First-principles data

HfSiO4 (F-43m) | LDA | formation energy -3.2 eV/atom; vs observed: HfSiO4 (hafnon (zircon structure), I41/amd): formation enthalpy -3.5422 eV/atom (298 K, drop solution calorimetry)
Fe2Co3Ni3 (Pmmm) | GGA-PBEsol | density of states within about 0.2 eV of the Fermi level 0.865 states/eV per atom | spin polarisation near the Fermi level -61.61 % | largest spin moment on one atom 2.680 μB
GaGeSbTe4 (I-4m2) | PET-MAD-S 1.6 (machine-learned potential) | volume 29 Å³/atom
ZrV2H4 (I41/a), +3.6% biaxial strain in the (110) plane, other dimensions held | GGA-PBE | density of states within about 0.4 eV of the Fermi level 0.555 states/eV per atom | energy relative to the unstrained cell 22.00 meV/atom | mean in-plane stress, positive in tension 11.39 GPa
MgSn3O4 (Pmm2) | GGA-PBEsol | mean electron effective mass 0.41 m_e
ZnCo2S4 (Fd-3m), +1% uniaxial strain along [001] | PET-MAD-S 1.6+D3(BJ) (machine-learned potential) | volume 15 Å³/atom
ordered Mg0.5Zn0.5Se0.25Te0.75 (Fmm2), ε_[100] = -1%, uniaxial | HSE06@PBE | theoretical smallest direct gap 2.276 eV
Sr2ZrRuO6 (I4/m), ε_[001] = +2%, uniaxial | GGA-PBE | mean transverse strain -0.535 %
NbZrTi2O8 (Imm2) | LAK (remark: doubtful: it includes the strain energy of another functional's geometry) | formation energy -3.4 eV/atom
ordered Co2Hf0.5Zr0.5Si2 (C2/m), +1.5% biaxial strain in (100), no Poisson relaxation | GGA-PBEsol | density of states within about 0.2 eV of the Fermi level 0.591 states/eV per atom
V2WMoS8 (P-6m2) | RPBE | net magnetic moment 0.1 μB/atom
HfWO5 (Pm), under biaxial strain of +2% in the (001) plane | GGA-PBE | volume 14 Å³/atom
Cs2SnBrClI4 (I4mm), under biaxial strain of +3% in the (001) plane | GGA-PBEsol | theoretical band gap 0.5 eV
ordered Ga0.5Al0.5N (Pmn21) | GW (G0W0 from PBE) | theoretical smallest direct gap 4.370 eV
defect chalcopyrite CdGa2Se4 | GGA-PBEsol | volume 25 Å³/atom; vs observed: volume 25.28 Å³/atom (diffraction)
Cd2SSe (R3m) | r²SCAN | lowest optical phonon at the zone centre (negative if imaginary) 27.99 cm⁻¹